Calculated properties

PET-OMat-S+D3(BJ) (machine-learned potential) run on BiSb₃S₂Te₄ (R3m), +2.4% biaxial strain parallel to (001) finished: E(ε) − E(0) = 7.028 meV atom⁻¹, mean in-plane stress (negative in compression) = 1.595 GPa
vdW-DF-cx run on WMoO6 (P4/n), -1.5% uniaxial strain along [100] finished: calculated Eg = 0.78 eV
HSE06 hybrid DFT run on BiCoO₂S (Pmm2), at a pressure of 4.5 GPa finished: maximum atom-resolved spin moment = 1.768 μB
DFT (PBE) run on CoPd2Ni (P4/mmm) finished: DOS within ~0.2 eV of EF = 1.540 states/eV per atom, spin polarization near EF = -81.45 %, maximum atom-resolved spin moment = 1.961 μB
DFT (PBEsol) run on rhombohedral perovskite rubidium germanium triiodide, +3% biaxial strain parallel to (101̄0) (remark: doubtful: the k-mesh, or the interpolation on it, may be too coarse) finished: hole effective mass mh* harmonically averaged over directions = 0.081 mₑ, E(ε) − E(0) = 5.056 meV atom⁻¹
DFT-LDA run on WPCl (P6̄m2) finished: mean atomic volume = 16.4 Å3/atom
DFT (PBE) run on HgZnSeTe (P3m1) finished: formation energy from the elements = -0.37 eV/atom
DFT-LDA run on Ni9GaAl2 (P4/mmm), +3% uniaxial strain along [100], other dimensions held (remark: doubtful) finished: DOS within ~0.4 eV of EF = 0.915 states/eV per atom, spin polarization near EF = -16.27 %
HSE06@PBE run on GaAl2AsSb2 (Pm), +1.5% shear strain between [010] and [100] finished: calculated Eg = 1.02 eV
DFT (PBEsol) run on hcp nickel (remark: doubtful) finished: net magnetization = 0.62 μB/atom [measured: Ni (phase not stated): saturation moment per atom = 0.62 μB (total moment, spin plus orbital)]
r2SCAN meta-GGA run on Hf₃Zr₂N₅ (R3̄m), at a pressure of 12 GPa finished: DOS within ~0.2 eV of EF = 0.305 states/eV per atom
SevenNet-l3i5 (machine-learned potential) run on Pt4GeSi3 (Pmn21), +2.4% biaxial strain in the (010) plane finished: E(ε) − E(0) = 6.289 meV atom⁻¹, mean in-plane stress (negative in compression) = 2.585 GPa
rSCAN run on Al4P3As (I-42m), -1% biaxial strain in the (001) plane finished: hole effective mass mh* harmonically averaged over directions = 0.347 mₑ, E(ε) − E(0) = 1.879 meV atom⁻¹, mean in-plane stress (negative in compression) = -1.391 GPa
DFT-LDA run on cubic aluminium nitride (F4̄3m) finished: conduction-band effective mass = 0.36 mₑ
DFT (PBEsol) run on CaGa2 (P6/mmm) finished: mean atomic volume = 21.4 Å3/atom
DFT-LDA run on 1T-chromium diselenide finished: net magnetization = 0.74 μB/atom
MACE-MPA-0 (machine-learned potential) run on AlB₃N₄ (R3m), at a pressure of 4.5 GPa finished: mean atomic volume = 7.0 Å3/atom
DFT (PBE) run on GeHfO₄ (P3̄m1), at a pressure of 2 GPa (remark: doubtful) finished: a-axis lattice constant = 5.853 Å, average nearest-neighbor distance = 1.821 Å
DFT-LDA run on AgInAsI (R3m), -3% biaxial strain in the (11-20) plane finished: mean atomic volume = 28.9 Å3/atom
LAK run on Zn₂SnSiO₆ (P2₁/c) finished: conduction-band effective mass = 0.27 mₑ
DFT (PBE) run on LiBiO3 (R-3c) finished: conduction-band effective mass = 0.40 mₑ
DFT (PBE) run on Ag4I3Cl (Pm-3m) finished: mean atomic volume = 27.7 Å3/atom
r2SCAN meta-GGA run on NbV3Si4 (Pmmm) finished: mean atomic volume = 13.5 Å3/atom
MACE-MPA-0 (machine-learned potential) run on Ba2CdHgO4 (Pmn21) finished: bulk modulus K = 54 GPa
DFT (PBEsol) run on InAlO₃ (R32), -4.5% biaxial strain parallel to (0001) finished: calculated smallest valence-to-conduction band gap at the same k-point = 3.150 eV
DFT (PBEsol) run on HfTi₃O₈ (Cmmm), +1% biaxial strain parallel to (001) finished: lowest ω_opt(Γ) (< 0 if imaginary) = -92.45 cm-1, mean high-frequency relative permittivity = 6.986, direction-averaged n(0) = 2.643
optB88-vdW run on metallic silver (Ag) finished: mean atomic volume = 17.8 Å3/atom [measured: volume = 17.06 Å³/atom (diffraction)]
r2SCAN meta-GGA run on NbMoRu6 (P4/mmm), +2% biaxial strain in the (001) plane finished: mean atomic volume = 14.6 Å3/atom
r2SCAN meta-GGA run on lanthanum lutetium oxide (LaLuO₃) (C2/m) finished: calculated Eg = 4.28 eV [measured: LaLuO3 (perovskite, Pnma): optical gap = 5.6 eV]
MACE-MPA-0 (machine-learned potential) run on MgZnSn2O6 (R3) finished: mean atomic volume = 11.8 Å3/atom
SevenNet-l3i5 (machine-learned potential) run on HgAlO₂ (R3̄m) finished: mean atomic volume = 11.9 Å3/atom
HSE06 hybrid DFT run on Ge3SnO8 (P2/m) finished: calculated smallest valence-to-conduction band gap at the same k-point = 3.119 eV